HSE06 predicts that Rb2KVOF5 (I4mm) (remark: doubtful) has a calculated width of the largest electronic gap close to E_F of 4.165 eV.

HSE06 predicts that a bromine atom occupying a sulfur lattice site (Br_{S}) in MgAg2TiS4 (I-4, #82) (site fraction 1/16) has a calculated width of the largest electronic gap close to E_F of 1.615 eV, a calculated electronic gap between occupied and empty levels of 1.615 eV, a total spin moment m_s of the cell of 1 μB and a maximum atom-resolved spin moment of 0.836 μB.

r2SCAN predicts that LiSr3NbO6 (R-3c, #167) has a calculated width of the largest electronic gap close to E_F of 3.827 eV and a calculated electronic gap between occupied and empty levels of 3.827 eV.

DD-RSH-CAM predicts that Ga2AlB5N8 (R3m, #160) has a calculated width of the largest electronic gap close to E_F of 4.130 eV and a calculated electronic gap between occupied and empty levels of 4.130 eV.

PBEsol predicts that AgCuAl2Te4 (I-4, #82) has a calculated width of the largest electronic gap close to E_F of 1.054 eV and a calculated electronic gap between occupied and empty levels of 1.054 eV.

RS-DDH predicts that a nitrogen atom occupying a sulfur lattice site (N_{S}) (site 4 of 4) in K4PdP2S8 (P-1, #2) (site fraction 1/16) has a calculated width of the largest electronic gap close to E_F of 2.727 eV, a calculated electronic gap between occupied and empty levels of 2.727 eV, a total spin moment m_s of the cell of 1 μB and a maximum atom-resolved spin moment of 0.487 μB.

optB88-vdW gives SiGe (P-4m2, #115) a calculated width of the largest electronic gap close to E_F of 0.559 eV and a calculated electronic gap between occupied and empty levels of 0.559 eV. In experiments on Si0.5Ge0.5 (alloy, amorphous), the optical gap is 1.45 eV (film, hydrogenated a-Si,Ge:H, about 50 at.% Ge, glow discharge, Tauc plot).

HSE06 predicts that a neutral Cu interstitial in Ga2AlBAs4 (Cm) (48-atom cell) has a calculated width of the largest electronic gap close to E_F of 0.911 eV and a calculated electronic gap between occupied and empty levels of 0.000 eV.

HSE06+D3(BJ) gives 4H-tin disulfide a calculated width of the largest electronic gap close to E_F of 2.030 eV and a calculated electronic gap between occupied and empty levels of 2.030 eV. As measured, SnS2 (P63mc) has a band gap of 2.22 eV (4-layer polytype, optical absorption).

PBEsol gives a hafnium atom occupying an yttrium lattice site (Hf_{Y}) in La2Y2Lu2O9 (P-3m1, #164) (site fraction 1/6) (remark: doubtful: the cell isn't fully relaxed) a calculated width of the largest electronic gap close to E_F of 3.310 eV and a calculated electronic gap between occupied and empty levels of 0.000 eV.

HSE06 gives a zinc atom occupying an indium lattice site (Zn_{In}) (site 4 of 6) in In3PAs2 (Pm, #6) (site fraction 1/12) a calculated width of the largest electronic gap close to E_F of 0.705 eV and a calculated electronic gap between occupied and empty levels of 0.000 eV. In experiments on undoped In3PAs2 (alloy, F-43m), the band gap is 0.7 eV (0 K, transmission edge and photoluminescence).

HSE12s predicts that a neutral Rb vacancy (site 1 of 2) in Rb3LaCl6 (R-3) (30-atom cell) has a calculated width of the largest electronic gap close to E_F of 6.392 eV, a calculated electronic gap between occupied and empty levels of 0.086 eV, a total spin moment m_s of the cell of 1 μB and a maximum atom-resolved spin moment of 0.124 μB.

GW (G0W0@r2SCAN) predicts that LiCuIn2Se4 (I-42m, #121) has a calculated width of the largest electronic gap close to E_F of 0.754 eV and a calculated electronic gap between occupied and empty levels of 0.754 eV. In the lab, LiCuIn2Se4 (alloy, I-42d) shows a band gap of 1.5 eV.

HSE06 gives ScAg2CoF7 (Imma, #74) (remark: not the ground state; doubtful: the result may owe much to the strain of another method's geometry) a calculated width of the largest electronic gap close to E_F of 2.775 eV and a calculated electronic gap between occupied and empty levels of 2.775 eV.

PBE0 gives rock-salt GaN (Fm-3m) a calculated width of the largest electronic gap close to E_F of 2.675 eV and a calculated electronic gap between occupied and empty levels of 2.675 eV. In experiments on GaN (hexagonal, P63mc), the band gap is 3.45 eV.

LC-ωPBE gives a bismuth atom occupying an arsenic lattice site (Bi_{As}) (site 2 of 3) in Ga8PAs5Sb2 (Pmm2, #25) (site fraction 1/10) a calculated width of the largest electronic gap close to E_F of 5.044 eV and a calculated electronic gap between occupied and empty levels of 5.044 eV.